- rutile TiO2 with 2 Hf for Ti in 8 formula units, one quasi-random cell, stress-free, space group P1, the ideal rutile cell's axes a ≤ b: DFT (LDA) (remark: not checked against measurements) cell parameter a 4.618 Å, lattice parameter b 4.620 Å, c 2.988 Å, volume per f.u. 31.88 Å3, largest absolute difference between a cell angle and 90° 0.1 deg
- ψ-Au3In2: DFT-r2SCAN (remark: the lattice has imaginary phonons at 295 K in one or more functionals) a-axis lattice constant 4.629 Å, c 5.714 Å [lab value: a = 4.537, c = 5.659 Å (X-ray diffraction)]
- MnP-type rhodium silicide, lattice constants ordered as b < a < c: DFT-r2SCAN a-axis lattice constant 5.545 Å, lattice parameter b 3.090 Å, c 6.379 Å [lab value: a = 5.552, b = 3.064, c = 6.374 Å (single crystal, single-crystal X-ray diffraction, on the paper's own axes)]
- vacancy-compensated Ge-doped Al0.75Sc0.25N in the layered hexagonal phase, kept flat, with 18.8% Ge and 6.25% vacancies per cation site, fully relaxed, single Al24Sc12Ge9N48 SQS: DFT (LDA) (remark: not checked against measurements) unit-cell parameter a 3.384 Å, lattice parameter c 4.268 Å
- 4-formula-unit SrTiO3 perovskite supercell with 1 Hf substituted for Ti, P1 film in (001) orientation, strained 0% along both in-plane directions, a ≤ b in the pseudocubic basis: DFT (LDA) (remark: not checked against measurements; for one orientation of the dopants; its symmetry isn't settled) cell parameter a 3.903 Å, lattice parameter b 3.903 Å, c 3.926 Å, volume per f.u. 59.80 Å3, mean metal–anion–metal bridging angle between octahedra 166.1 deg, largest absolute difference between a cell angle and 90° 0.2 deg
- rock salt AlN with Ca on 4.17% of the cation sites and Si on 4.17% of the cation sites, stress-free, one quasi-random Al44Ca2Si2N48 cell: DFT-r2SCAN (remark: not checked against measurements) unit-cell parameter a 4.073 Å
- layered hexagonal Al0.75Sc0.25N alloyed with Ga (8.33% of the cation sublattice), flat layers imposed, on a wurtzite-phase (0001) template at +2% epitaxial strain, single quasirandom Al32Sc12Ga4N48 supercell: DFT-r2SCAN (remark: not checked against measurements) unit-cell parameter a 3.292 Å, lattice parameter c 4.429 Å
- wz-Al0.75Sc0.25N with a cation-site B concentration of 8.33%, (0001) epitaxial film, -1% biaxial strain, alloy modeled by one Al32Sc12B4N48 SQS: DFT (LDA) (remark: not checked against measurements) unit-cell parameter a 3.154 Å, lattice parameter c 4.955 Å
- wurtzite GaN carrying Be on the cation sublattice at 2.08% site occupancy and O on the anion sublattice at 2.08% site occupancy, fully relaxed, single Ga47BeN47O SQS: DFT-HSE06 (remark: not checked against measurements) unit-cell parameter a 3.180 Å, lattice parameter c 5.164 Å
- wurtzite Al0.67Sc0.33N with Ti on 6.25% of the cation sites and compensating vacancies on 2.08% of the cation sites, stress-free, one quasi-random Al28Sc16Ti3N48 cell: r2SCAN+rVV10 (remark: not checked against measurements) unit-cell parameter a 3.316 Å, lattice parameter c 4.831 Å
- wurtzite AlN with La on 8.33% of the cation sites, with the dopants filling adjacent basal planes in turn, stress-free, Al44La4N48 cell: r2SCAN+rVV10 (remark: not checked against measurements) unit-cell parameter a 3.170 Å, lattice parameter c 5.103 Å
- anatase polymorph of TiO2 with substitution of 1 Ti by Al and 1 O by Cl in every 8 formula units, most stable configuration found, fully relaxed cell, P1 symmetry, ideal anatase axes with a ≤ b: DFT (LDA) (remark: not checked against measurements) cell parameter a 3.717 Å, lattice parameter b 3.846 Å, c 9.419 Å, volume per f.u. 33.66 Å3, largest absolute difference between a cell angle and 90° 0.4 deg